In₃₆OsTe₁₇Se₁₈ (Cm) by r2SCAN+rVV10 => computed band gap 0.53 eV
Tl₂Ni₃S₄ (Fmmm) by HSE06 with spin-orbit coupling => offset of the lowest direct bandgap above the fundamental bandgap (HSE06 hybrid functional with spin–orbit interaction) 0.19 eV, Eg(HSE06) − Eg(HSE06+SOC) 0.06 eV
MnSn₇O₁₆ (Immm), (010) face by r2SCAN meta-GGA => E_vac − E_VBM 7.35 eV
ordered Mg₀.₅Cd₀.₂₅Zn₀.₂₅S (Pmn2₁), (010) face by r2SCAN meta-GGA => E_vac − E_VBM 6.70 eV
Hf₂ZrN₄ (Cmcm) by HSE06 with spin-orbit coupling where it matters, averaged at 300 K, over all directions => average effective mass of holes with the HSE06 hybrid functional 0.86 m_0
Hf4Al3C6 (P63/mmc) by r2SCAN meta-GGA => B0 217 GPa
zirconium molybdenum phosphate (Pbcn) by DD-r2SCANH with spin-orbit coupling => DD-r²SCANH Eg(min. direct) − Eg(fundamental) 0.00 eV
ordered Ga₀.₇₅Al₀.₂₅P (I-42m), neutral missing Al atom by r2SCAN meta-GGA => total magnetic moment change ΔM upon vacancy formation 3 μB
LaAsS (Pnma) by r2SCAN meta-GGA => mean linear thermal expansion coefficient at 300 K within the full quasi-harmonic approximation (r2SCAN) 11.5 10⁻⁶/K, absolute ratio of negative- to positive-Grüneisen mode contributions to thermal expansion at 300 K, calculated with r²SCAN 0.00 %
Rb₂VO₃ (Cmce) by r2SCAN+rVV10 => formation energy from the elements -2.33 eV/atom
L12 TiZn3 (Pm-3m), no spin by r2SCAN meta-GGA => shear modulus G 36.1 GPa, Young's modulus of elasticity 97.8 GPa
Ta5Pd2 (I4/mmm) by r2SCAN meta-GGA => B0 210 GPa
LiBeP (P4/nmm) by HSE06 hybrid DFT => volume per atom 12.9 Å^3/atom; vs lab value: volume = 13.15 Å³/atom (diffraction)
La₃GaO₆ (Cmc2₁), neutral missing O atom, O-rich by r2SCAN meta-GGA => formation enthalpy 4.90 eV
Sn₆SiO₈ (P6₃mc) by r2SCAN meta-GGA => theoretical density 5.24 g/cc, signed distance to the hull of all other phases (positive above) 45 meV per atom, cohesive energy 4.81 eV/atom
Bi₃O₂S₃ (I4/mmm) by HSE06 hybrid DFT => computed Eg^dir 0.84 eV, computed energy gap including spin-orbit interaction 0.38 eV
Sc₃IrAl₃Si₂ (P-62m) by r2SCAN meta-GGA => crystal elongation from the Wulff construction 1.22, equilibrium morphology flatness 1, proportion of the equilibrium particle surface occupied by the dominant facet type 48 %, surface energy weighted by Wulff facet area fractions 1.625 J/m^2, ΔEf (5 nm particle) -0.712 eV/atom, Wadell sphericity of the Wulff polyhedron 0.96
Be₈PbSn₇As₁₂P₄ (P1), (120) face by r2SCAN meta-GGA (remark: may be polar) => surface energy 0.89 J/m^2
Pd₄GaGe₃ (Cm) by r2SCAN meta-GGA => computed band gap 0.00 eV
n = 3 Ruddlesden–Popper Sr₄Ti₃O₁₀ by HSE06 hybrid DFT => computed Eg^dir 3.73 eV, computed energy gap including spin-orbit interaction 3.38 eV, theoretical density 5.10 g/cc, signed distance to the hull of all other phases (positive above) -1 meV per atom; vs lab value: Sr4Ti3O10 (I4/mmm): band gap = 3.39 eV (film, 49.3 nm, in the basal plane, ellipsometry and reflectivity)
LiGeTaO₅ (P2₁/c) by r2SCAN meta-GGA => shear modulus G 58 GPa, Young's modulus of elasticity 148 GPa
delafossite silver aluminium oxide (R-3m) by r2SCAN meta-GGA => formation energy from the elements -2.19 eV/atom
C15 ScFe₂ by r2SCAN meta-GGA => B0 113 GPa
SrCdAl₃ (I4mm) by r2SCAN meta-GGA => B0 57 GPa
Ga₇Ti₈RuF₄₈ (P-1) by HSE06 hybrid DFT => maximum atomic magnetic moment μ_max 0.72 μB, saturation magnetization 0.09 T
TiNbN2 (P4/mmm), (210) surface by r2SCAN+rVV10 => surface energy 2.10 J/m^2
Ba₆La₂Ga₄O₁₅ (Cc) by r2SCAN meta-GGA => theoretical density 6.23 g/cc, signed distance to the hull of all other phases (positive above) -1 meV per atom, cohesive energy 5.57 eV/atom
Sc₃IrO₆ (R-3), (21-31) face by r2SCAN meta-GGA (remark: may be polar) => surface energy 1.58 J/m^2
LiCoSn4 (I4/mcm) by DFT (PBEsol) => net magnetization 0.00 μB per atom
Ba₃MoN₃ (R-3) by r2SCAN meta-GGA => volume per atom 23.0 Å^3/atom
Ba₂Hf₇O₁₆ (R-3) by HSE06 hybrid DFT => computed Eg^dir 5.95 eV
Ca2Ga2GeO7 (P-421m) by r2SCAN meta-GGA => formation energy from the elements -2.48 eV/atom